formula	symmetry	lab value	method	remark	B/G ratio	longitudinal sound velocity [km s⁻¹]	transverse sound velocity [km s⁻¹]	average sound velocity [km s⁻¹]	characteristic Debye temperature Θ [K]	minimum lattice thermal conductivity [W/(m K)]
Cr₂Pd₆Au	Fmmm, no. 69	-	r2SCAN meta-GGA	metallic, and in good metals electrons carry most of the heat	2.89	4.56	2.22	2.49	301	0.82
BaCa3Pt	Pm-3m	-	r2SCAN meta-GGA	metallic, and in good metals electrons carry most of the heat	2.00	3.46	1.89	2.11	187	0.36
Gd₂CoSi₂	C2/m, no. 12	-	r2SCAN meta-GGA	metallic, and in good metals electrons carry most of the heat	1.44	4.78	2.87	3.18	353	0.81
CaY₃Ir₈	R3m, no. 160	-	r2SCAN meta-GGA	metallic, and in good metals electrons carry most of the heat	2.46	4.70	2.41	2.70	308	0.78
Ba₆Pt₂Zn	P-31m, no. 162	-	r2SCAN meta-GGA	metallic, and in good metals electrons carry most of the heat	2.10	2.41	1.30	1.45	120	0.21
Sr₂MnSnSe₅	Cmc2₁, no. 36	-	r2SCAN+rVV10	-	2.11	3.51	1.89	2.11	211	0.46
InMoO₄	C2/c, no. 15	-	r2SCAN+U	-	2.80	6.02	2.96	3.33	439	1.3
K₆MnTe₄	P6₃mc, no. 186	-	r2SCAN+rVV10	-	2.16	2.99	1.60	1.79	157	0.30
WMo2O6	P42/mnm	-	r2SCAN+U	-	2.79	6.65	3.27	3.67	480	1.4
La₄Pd₁₂Al	Im-3m, no. 229	-	r2SCAN meta-GGA	metallic, and in good metals electrons carry most of the heat	4.50	4.00	1.66	1.87	210	0.58
Ba2NiPt	R3m	-	r2SCAN+rVV10	metallic, and in good metals electrons carry most of the heat	3.55	2.30	1.04	1.17	107	0.23
Ti₂WO₆	C2/m, no. 12	-	r2SCAN+U	-	2.01	7.76	4.24	4.73	640	1.9
CaVP2O7	P-1	-	r2SCAN+U	-	1.65	6.51	3.77	4.19	550	1.5
Y₄NiAg₃	P4/mmm, no. 123	-	r2SCAN meta-GGA	metallic, and in good metals electrons carry most of the heat	2.65	4.10	2.06	2.31	243	0.57
BaCu₂Ga₅	Immm, no. 71	-	r2SCAN meta-GGA	metallic, and in good metals electrons carry most of the heat	1.67	4.21	2.43	2.69	302	0.72
Cu2NiSnS4	P1	-	r2SCAN meta-GGA	-	2.78	4.90	2.41	2.71	302	0.76
Rb₂CeSc₂Se₆	C2/m, no. 12	-	r2SCAN+rVV10	-	1.79	3.72	2.11	2.34	223	0.45
CrRu3Al2	Cmmm	-	r2SCAN meta-GGA	metallic, and in good metals electrons carry most of the heat	1.79	6.80	3.85	4.28	540	1.5
Sr₆Mn₂RuO₁₂	C2/m, no. 12	-	r2SCAN+U	metallic, and in good metals electrons carry most of the heat	1.99	6.31	3.46	3.86	484	1.3
La₃Mg₃Ga₈	Immm, no. 71	-	r2SCAN meta-GGA	metallic, and in good metals electrons carry most of the heat	1.60	4.55	2.66	2.95	316	0.71
TmCoC	P42/mmc	-	r2SCAN meta-GGA	metallic, and in good metals electrons carry most of the heat	2.04	5.12	2.79	3.11	379	1.0
ZrSiO4	I41/amd	longitudinal speed of sound 8.935 km/s (zircon, single crystal, 298 K, Hill average from single-crystal elastic constants, ultrasonic pulse), transverse speed of sound 4.828 km/s (zircon, single crystal, 298 K, Hill average from single-crystal elastic constants, ultrasonic pulse), mean speed of sound 5.351 km/s (measured elastic constants), Debye temperature 725 K (zircon, from elastic constants set iii)	r2SCAN meta-GGA	-	2.13	8.91	4.79	5.35	717	2.1
Ca₂ScRh₄As₃	P-4m2, no. 115	-	r2SCAN meta-GGA	metallic, and in good metals electrons carry most of the heat	2.73	5.18	2.57	2.88	327	0.83
C₁₀H₁₄N₂O₂S	P-1, no. 2	-	r2SCAN+rVV10	-	3.16	3.43	1.62	1.82	256	0.83